Simulation summary

DFT-PBE run on Au-Al-Zn compound Au4Al5Zn3 (space group P-42m, no. 111) finished: energy of formation = -0.3 eV per atom
DFT-r2SCAN run on CdHgSeTe (space group P3m1), +4.5% shear strain between [0001] and [11-20] finished: mean distance to the nearest neighbour = 2.710 Å, shortest distance from Cd to its first shell of neighbours = 2.658 Å, longest distance from Cd to its first shell of neighbours = 2.813 Å
DFT-PBE run on Ti3SnSe8, sheet, -1% biaxial strain in its plane finished: work function = 5.3 eV
DFT-PBEsol run on bismuth tellurium iodide (BiTeI), atomically thin sheet, +2% in-plane biaxial strain (remark: doubtful) finished: electron affinity = 4.6 eV
HSE06@PBE run on cubic hafnium(IV) oxide (space group Fm-3m, no. 225) finished: calculated smallest direct gap = 5.633 eV [expt.: HfO2 (phase not stated): smallest direct gap 5.9 eV]
GW (G0W0@LDA) run on Al3AsSb2 (space group P3m1, no. 156) finished: calculated band gap = 0.7 eV
DFT-PBE run on InGaSbAs (space group R3m) finished: density of states within about 0.2 eV of the Fermi level = 0.116 states/eV per atom
GFN1-xTB (tight binding) run on Ti3HfCN3 (space group Amm2, no. 38) finished: shear modulus (Hill average) = 115.0 GPa, Young's modulus (Hill average) = 293.4 GPa
PET-OMat-S (machine-learned potential) run on BaAl2 (space group Fd-3m) finished: lowest optical phonon at the zone centre (negative if imaginary) = 98.78 cm⁻¹
RPBE run on B1 hafnium(III) nitride finished: density of states within about 0.2 eV of the Fermi level = 0.320 states/eV per atom, mean Fermi velocity = 10.40 10⁵ m/s
PBE+SOC run on Si5C3Ge2 (space group I-4m2), -1.6% biaxial strain in the (001) plane finished: density of states within about 0.2 eV of the Fermi level = 0.228 states/eV per atom
DFT-PBE run on ZnSiN2 (space group R3m), on the lattice of ZnGeN2 finished: mean distance to the nearest neighbour = 1.836 Å, mean distance from the Si site to its 4 nearest neighbours = 1.898 Å
DFT-PBEsol run on Co-Ni-Al compound Co2Ni2Al3 (space group R-3m, no. 166), +2.4% isotropic strain within the (0001) plane (remark: doubtful) finished: lattice constant c = 40.81 Å, density = 6.062 g/cm³, mean distance to the nearest neighbour = 2.421 Å, shortest distance from Co to its first shell of neighbours = 2.401 Å, strain normal to the (0001) plane = -2.210 %
r2SCAN+rVV10 run on cesium manganese triiodide (CsMnI3) (space group P63/mmc, no. 194) finished: largest spin moment on one atom = 4.453 μB [expt.: ordered moment 3.7 μB (powder, for Mn, neutron diffraction)]
PBE+U run on Li4TlCrO4 (lithium thallium chromium oxide) (space group Fmm2, no. 42) finished: lattice constant a = 5.210 Å, lattice constant b = 9.530 Å, lattice constant c = 9.987 Å
DFT-PBEsol run on strontium gallium tantalate (Sr2GaTaO6) (space group I4/m, no. 87), -3% axial strain along [001] at fixed cross-section (remark: without LO-TO splitting) finished: top optical phonon = 888 cm⁻¹